We ran r²SCAN+rVV10 on tin selenohypodiphosphate (Pc, no. 7) and found that its volume is 26.2 Å³ per atom. Experimentally, Sn2P2Se6 (P21/c) has a volume of 25.25 Å³/atom (diffraction). When Ac₃Na₄NpS₈ (R3̄m, no. 166) is calculated with r²SCAN+rVV10, the volume is 26.1 Å³ per atom. We ran r²SCAN+rVV10 on C7H10CuO10 (P-1) and found that its volume is 8.6 Å³ per atom. When Ca₂Ga₃Rh (R3̄m, no. 166) is calculated with DFT (r2SCAN), the volume is 18.9 Å³ per atom. We ran r²SCAN+rVV10 on PoRa (Fm3̄m, no. 225) and found that its volume is 49.6 Å³ per atom. We ran r²SCAN+rVV10 on ordered RbI₀.₇₅Cl₀.₂₅ (Cmmm, no. 65) and found that its volume is 45.2 Å³ per atom. When Ba₄CaO₁₂Pa₃ (Im3̄m, no. 229) is calculated with DFT (r2SCAN), the volume is 17.5 Å³ per atom. We ran DFT (r2SCAN) on Sb₃SeZr₅ (P6₃/mcm, no. 193) and found that its volume is 21.5 Å³ per atom. We ran DFT (r2SCAN) on AgBa₂Si₃Zn₄ (P4̄m2, no. 115) and found that its volume is 21.0 Å³ per atom. When B₂H₁₁LiN₂ (P2₁/c, no. 14) is calculated with r²SCAN+rVV10, the volume is 7.5 Å³ per atom. We ran r²SCAN+U on Sr3Fe2O6 (R-3c) and found that its volume is 13.4 Å³ per atom. When CoRu₃Si₄Sr₂ (P4̄m2, no. 115) is calculated with DFT (r2SCAN), the volume is 17.9 Å³ per atom. When Fe₁₃Ga₉ (C2/m, no. 12) is calculated with DFT (r2SCAN), the volume is 13.0 Å³ per atom. When Ir₃La₂RuSb₄ (P4̄m2, no. 115) is calculated with DFT (r2SCAN), the volume is 21.8 Å³ per atom. When C₂₂H₄₂ (P1̄, no. 2) is calculated with r²SCAN+rVV10, the volume is 7.4 Å³ per atom. In the lab, it shows a volume of 7.97 Å³/atom (173 K, diffraction). When Ca₁₁Ga₇ (Fm3̄m, no. 225) is calculated with DFT (r2SCAN), the volume is 28.6 Å³ per atom. We ran DFT (r2SCAN) on Ra2YNbO6 (Fm-3m) and found that its volume is 15.6 Å³ per atom. When Mg₂SnZn₃ (P6₃/mmc, no. 194) is calculated with DFT (r2SCAN), the volume is 19.3 Å³ per atom. We ran DFT (r2SCAN) on Cu₃Rh₂Sr (Cmcm, no. 63) and found that its volume is 17.4 Å³ per atom. When C₂NiO₆Tl (R3̄, no. 148) is calculated with r²SCAN+U, the volume is 11.2 Å³ per atom. When Br₂F₄Rb₂Ru (P1̄, no. 2) is calculated with DFT (r2SCAN), the volume is 23.6 Å³ per atom. We ran DFT (r2SCAN) on BiC₂Zr₄ (R3̄m, no. 166) and found that its volume is 18.3 Å³ per atom. We ran DFT (r2SCAN) on C₃Cr₄Ta₂Zn₃ (C2/c, no. 15) and found that its volume is 11.9 Å³ per atom. We ran DFT (r2SCAN) on Mo₄Ta₃ (R3̄m, no. 166) and found that its volume is 16.5 Å³ per atom. We ran DFT (r2SCAN) on Cu₂La₃ (P4/mbm, no. 127) and found that its volume is 26.9 Å³ per atom. We ran DFT (r2SCAN) on AgZnAl4 (C2/m) and found that its volume is 15.9 Å³ per atom. We ran r²SCAN+rVV10 on AgH₅O₉S₂ (P2₁/c, no. 14) and found that its volume is 10.2 Å³ per atom. We ran r²SCAN+rVV10 on Ca₂EuP₂ (P3̄m1, no. 164) and found that its volume is 27.2 Å³ per atom. When Bi₄Pt₂Rh (C2/m, no. 12) is calculated with DFT (r2SCAN), the volume is 24.2 Å³ per atom. We ran DFT (r2SCAN) on B₂IrPt₃ (C2/m, no. 12) and found that its volume is 12.9 Å³ per atom. When La3Al4 (Cmcm) is calculated with DFT (r2SCAN), the volume is 26.7 Å³ per atom. When Co₂FeHf₂ (Immm, no. 71) is calculated with DFT (r2SCAN), the volume is 15.2 Å³ per atom.